CeB4O6(OH)2Cl (Cc): calculated and measured properties

Volume: calculated: r2SCAN+U 10.76 Å³/atom | expt.: 10.78 Å³/atom (295 K, diffraction)